Calculated properties

formula, space group, case, functional, remark, result, experimental value
P2S5, "C2/c, monoclinic", "sulfur-site arsenic (AsS) (site 2 of 3), 1 out of 40", HSE06+D3, -, calculated widest DOS gap near the Fermi level E_F 1.209 eV; calculated energy gap between occupied and unoccupied states 1.209 eV; total spin magnetic moment of the cell 1 μB; largest atomic spin magnetic moment 0.326 μB, -
Zn2HgCd3S6, "P3m1, trigonal", "sulfur-site nitrogen (NS) (site 5 of 6), 1 out of 18", LDA, -, calculated widest DOS gap near the Fermi level E_F 0.597 eV; calculated energy gap between occupied and unoccupied states 0.000 eV, -
tetragonal TiSrO3, "I4/mcm, tetragonal", -, HISS, -, calculated widest DOS gap near the Fermi level E_F 4.138 eV; calculated energy gap between occupied and unoccupied states 4.138 eV, "band gap 3.25 eV (perovskite, single crystal, 8 K, time-gated photoluminescence)"
Ba3Si6N2O12, "P-3, trigonal", "nitrogen-site arsenic (AsN), 1 out of 4", PBE0, -, calculated widest DOS gap near the Fermi level E_F 5.605 eV; calculated energy gap between occupied and unoccupied states 5.605 eV, "undoped Ba3Si6N2O12 (P-3): optical gap 5.25 eV (powder, Tauc plot with exponent 1/2, diffuse reflectance)"
W3MoS3Se5, P3m1, -, HSE06@PBE, -, calculated widest DOS gap near the Fermi level E_F 0.903 eV; calculated energy gap between occupied and unoccupied states 0.903 eV, -
PdGeS3, "C2/m, monoclinic", "germanium-site silicon (SiGe), 1 out of 6", rVV10, -, calculated widest DOS gap near the Fermi level E_F 1.010 eV; calculated energy gap between occupied and unoccupied states 1.010 eV, -
MgSn2O3, Pmmn, "neutral O vacancy (2-fold site), 24-atom cell", HSE06+D3(BJ), -, calculated widest DOS gap near the Fermi level E_F 0.522 eV; calculated energy gap between occupied and unoccupied states 0.000 eV; total spin magnetic moment of the cell 0.000 μB; largest atomic spin magnetic moment 0.000 μB, -
Ga7Te10, R32, "Pd substituting for Te (site 5 of 5), 1 in 20", r²SCAN-L, -, calculated widest DOS gap near the Fermi level E_F 0.659 eV; calculated energy gap between occupied and unoccupied states 0.659 eV, -
Tl2GeSe3, P-1, "S substituting for Se (site 2 of 3), 1 in 18", HSE06, -, calculated widest DOS gap near the Fermi level E_F 1.927 eV; calculated energy gap between occupied and unoccupied states 1.927 eV, "undoped Tl2GeSe3 (triclinic, P-1): band gap 1.7 eV"
ZnCd4MgTe6, "P3m1, trigonal", -, PBEsol, -, calculated widest DOS gap near the Fermi level E_F 0.833 eV; calculated energy gap between occupied and unoccupied states 0.833 eV, -
GeSe2, "I-42d, tetragonal", -, PBEsol, -, calculated widest DOS gap near the Fermi level E_F 1.346 eV; calculated energy gap between occupied and unoccupied states 1.346 eV, GeSe2 (amorphous): optical gap 2.2 eV (optical absorption)
InBi2O4F, "C2/m, monoclinic", -, PBEsol0+SOC, -, calculated widest DOS gap near the Fermi level E_F 3.848 eV; calculated energy gap between occupied and unoccupied states 3.848 eV, -
Sc6Cu2O, P21/c, -, PBE0, -, calculated widest DOS gap near the Fermi level E_F 0.785 eV; calculated energy gap between occupied and unoccupied states 0.785 eV, -
LiHSe, "Cc, monoclinic", "selenium-site arsenic (AsSe), 1 out of 24", HISS, -, calculated widest DOS gap near the Fermi level E_F 2.564 eV; calculated energy gap between occupied and unoccupied states 2.564 eV; total spin magnetic moment of the cell 1 μB, -
CdFe2O4, I41/amd, "neutral O vacancy, 28-atom cell", HSE06, -, calculated widest DOS gap near the Fermi level E_F 1.355 eV; calculated energy gap between occupied and unoccupied states 1.355 eV; total spin magnetic moment of the cell 0.000 μB; largest atomic spin magnetic moment 4.182 μB, CdFe2O4 (Fd-3m): band gap 2.3 eV (n-type)
ScCs2Cl5, "P4/mmm, tetragonal", "chlorine-site selenium (SeCl) (6-fold site), 1 out of 20", HSE06, -, calculated widest DOS gap near the Fermi level E_F 2.951 eV; calculated energy gap between occupied and unoccupied states 1.132 eV; total spin magnetic moment of the cell 1 μB; largest atomic spin magnetic moment 0.508 μB, -
Si3Ge2Sn, "I-4m2, tetragonal", "tin-site arsenic (AsSn), x_As = 20%", PBEsol, -, calculated widest DOS gap near the Fermi level E_F 0.263 eV; calculated energy gap between occupied and unoccupied states 0.000 eV, -
PbCs2F6, "P-3m1, trigonal", "neutral interstitial lead (Pb_i), 27 atoms/cell", r²SCAN+rVV10, -, calculated widest DOS gap near the Fermi level E_F 2.707 eV; calculated energy gap between occupied and unoccupied states 1.534 eV, -
Sn2ZrS4Se2, "C2/m, monoclinic", "selenium-site iodine (ISe), 1 out of 12", HSE06+D3(BJ), -, calculated widest DOS gap near the Fermi level E_F 1.072 eV; calculated energy gap between occupied and unoccupied states 0.000 eV, -
Sn2Ge4SeTe5, Pm, "Pb substituting for Ge (next to 6 Te), 1 in 8", HISS+SOC, -, calculated widest DOS gap near the Fermi level E_F 0.292 eV; calculated energy gap between occupied and unoccupied states 0.292 eV, -
tetragonal Na3SbS4, P-421c, "neutral H interstitial, 32-atom cell", HSE06, -, calculated widest DOS gap near the Fermi level E_F 0.945 eV; calculated energy gap between occupied and unoccupied states 0.945 eV; total spin magnetic moment of the cell 1 μB; largest atomic spin magnetic moment 0.203 μB, -
InSb3S6, "Cmc21, orthorhombic", -, DD-r²SCANH+SOC, -, calculated widest DOS gap near the Fermi level E_F 1.927 eV; calculated energy gap between occupied and unoccupied states 1.927 eV, -
SnHfZn4O8, "P2/m, monoclinic", "oxygen-site sulfur (SO) (next to 2 Sn and 2 Zn), 1 out of 16", HLE16, -, calculated widest DOS gap near the Fermi level E_F 2.590 eV; calculated energy gap between occupied and unoccupied states 2.590 eV, -
Pt2SnHfS8, "Cm, monoclinic", "tin-site aluminum (AlSn), 1 out of 4", HSE06+D3(BJ), -, calculated widest DOS gap near the Fermi level E_F 1.343 eV; calculated energy gap between occupied and unoccupied states 0.000 eV, -
BeSr2P2, "Cmc21, orthorhombic", "neutral interstitial beryllium (Be_i), 30 atoms/cell", HISS, -, calculated widest DOS gap near the Fermi level E_F 0.766 eV; calculated energy gap between occupied and unoccupied states 0.000 eV, -
Al6C3N2, "R-3m, rhombohedral", "aluminum-site lead (PbAl) (next to 3 C), 1 out of 18", HSE06, doubtful, calculated widest DOS gap near the Fermi level E_F 0.848 eV; total spin magnetic moment of the cell 0.500 μB; largest atomic spin magnetic moment 0.010 μB, -
Cu2AgPS4, "Pmn21, orthorhombic", "copper-site tellurium (TeCu), 1 out of 8", revPBE0, -, calculated widest DOS gap near the Fermi level E_F 1.583 eV; calculated energy gap between occupied and unoccupied states 1.429 eV; total spin magnetic moment of the cell 1 μB; largest atomic spin magnetic moment 0.285 μB, -
LiH2SeI, "Pmma, orthorhombic", "selenium-site antimony (SbSe), 1 out of 8", DD-r²SCANH, doubtful, calculated widest DOS gap near the Fermi level E_F 3.017 eV, -
ScLuO3, "P63/mmc, hexagonal", "scandium-site yttrium (YSc), 1 out of 6", DD-RSH-CAM, -, calculated widest DOS gap near the Fermi level E_F 6.331 eV; calculated energy gap between occupied and unoccupied states 6.331 eV, -
Ga6InP3As4, "R3m, rhombohedral", -, r²SCAN+rVV10, -, calculated widest DOS gap near the Fermi level E_F 1.067 eV; calculated energy gap between occupied and unoccupied states 1.067 eV, -
AlGaIn4N6, "R3, rhombohedral", "nitrogen-site oxygen (ON) (next to 4 In), 1 out of 12", r2SCAN, -, calculated widest DOS gap near the Fermi level E_F 0.410 eV; calculated energy gap between occupied and unoccupied states 0.000 eV, -
KRhSe2, R3m, "Mn substituting for Rh, 25% Mn", PBEsol, "doubtful: the moment doesn't fit the electron count, so bands are partly filled on this k-mesh", calculated widest DOS gap near the Fermi level E_F 0.257 eV; calculated energy gap between occupied and unoccupied states 0.000 eV, -